Calculated properties

| Crystal | Symmetry | Case | Functional | Remark | Result | lab value |
|---|---|---|---|---|---|---|
| tetragonal zirconium oxide | - | biaxially strained by -3.6% in the (001) plane | GW (G₀W₀@PBE) | - | theoretical band gap 5.9 eV | unstrained ZrO2 (tetragonal, P42/nmc): band gap = 5.8 eV |
| SnAl2 | P-3m1 | - | DFT-PBE | - | bulk modulus 56 GPa | - |
| ordered W$_{0.5}$Mo$_{0.5}$OS | P$\bar{6}$m2 | - | PBE+D3(BJ) | - | density of states within about 0.2 eV of the Fermi level 0.115 states/eV per atom | - |
| Ni$_3$Sn$_4$ | C2/m | -1% uniaxial deformation along [001] | MACE-MPA-0 (machine-learned potential) | - | volume 18 Å³ per atom | unstrained Ni3Sn4 (C2/m): volume = 17.86 Å³/atom (diffraction) |
| ordered ReMoS$_{2.5}$Se$_{1.5}$ | - | 2D form | rSCAN | doubtful | ionization potential 4.6 eV | - |
| Se$_5$S | P1 | -1% uniaxial deformation along [001] | r²SCAN+D3(BJ) | doubtful | lattice constant a 4.349 Å | - |
| In2GaAlO6 | R3 | +2.4% biaxial strain in the (0001) plane | DFT-PBEsol | - | lattice constant a 5.362 Å; lattice constant c 13.48 Å; density 6.268 g/cm³; mean distance to the nearest neighbour 2.000 Å; shortest distance from In to its first shell of neighbours 2.107 Å; longest distance from In to its first shell of neighbours 2.318 Å | - |
| InB$_7$N$_8$ | Cmm2 | under 2 GPa | HSE06@PBE | - | theoretical band gap 3.8 eV | - |
| Mn3CuAs2 | P4mm | +1.2% uniaxial strain along [110] | DFT-PBEsol | - | density of states within about 0.2 eV of the Fermi level 0.633 states/eV per atom; spin polarisation near the Fermi level -51.32 %; largest spin moment on one atom 3.091 μB; energy relative to the unstrained cell 0.962 meV/atom; uniaxial stress, positive in tension 2.083 GPa | - |
| GeSi$_2$ | C2/m | -1.5% uniaxial deformation along [100] | Tersoff (force field) | - | energy relative to the unstrained cell 2.074 meV/atom; uniaxial stress, positive in tension -2.115 GPa | - |
| ordered MnS$_{0.5}$Te$_{0.5}$ | P2$_1$/m | -0.8% uniaxial deformation along [001] | DFT-PBE | doubtful | density of states within about 0.2 eV of the Fermi level 0.092 states/eV per atom | - |
| Sm$_4$Co$_3$Ga$_{16}$ | P4/mmm | - | DFT-PBE | 4f levels left out | theoretical gap between filled and empty bands at the mesh's k-points, which can be wider than the band gap (0 if under 0.1 eV) 0.00 eV | - |
| ordered Hf$_{0.25}$Ti$_{0.75}$ | Imm2 | +2.4% strain along the [100] axis, no transverse cell relaxation | vdW-DF2 | - | density of states within about 0.2 eV of the Fermi level 1.213 states/eV per atom; mean Fermi velocity 2.429 10⁵ m/s; energy relative to the unstrained cell 5.702 meV/atom; uniaxial stress, positive in tension 3.586 GPa | - |
| L10 TiGa | P4/mmm | -2.4% uniaxial deformation along [001] | DFT-PBE | - | density of states within about 0.2 eV of the Fermi level 0.746 states/eV per atom; mean Fermi velocity 4.130 10⁵ m/s; energy relative to the unstrained cell 3.914 meV/atom; uniaxial stress, positive in tension -2.734 GPa | - |
| Ca$_2$AgSn | Amm2 | -2.4% uniaxial deformation along [001] | DFT-PBEsol | - | density of states within about 0.2 eV of the Fermi level 0.572 states/eV per atom; uniaxial stress, positive in tension -0.909 GPa | - |
| CoCuAl | F-43m | +1.5% biaxial strain in the (111) plane | DFT (LDA) | - | net magnetic moment 0.2 μB per atom | - |
| MgHfZr2 | Pmm2 | - | DFT-PBEsol | - | formation energy 0.1 eV per atom | - |
| LaNbO$_4$ (lanthanum orthoniobate) | Cmmm | under 1.5 GPa | DFT-PBEsol | - | volume 14 Å³ per atom | LaNbO4 (C2/c) at ambient pressure: volume = 13.95 Å³/atom (diffraction) |
| InBSb2 | R3m | at 3 GPa | DFT-r2SCAN | - | change in volume -4.854 % | - |
| ordered In$_{1.5}$Ga$_{0.5}$O$_3$ | R3 | - | HSE06@PBE | - | theoretical band gap 2.6 eV | - |
| YAlO3 | R32 | - | WC | doubtful | hole mass (harmonic mean over directions) 1.679 m_e | - |
| Fe7Si4 | P-6m2 | - | PET-OMat-S (machine-learned potential) | - | formation energy -0.3 eV per atom | - |
| fcc indium metal | - | - | DFT-r2SCAN | doubtful | mean Fermi velocity 14.99 10⁵ m/s | - |
| CSi$_9$ | Imm2 | - | PET-OMat-S (machine-learned potential) | - | elastic Debye temperature 655.8 K | - |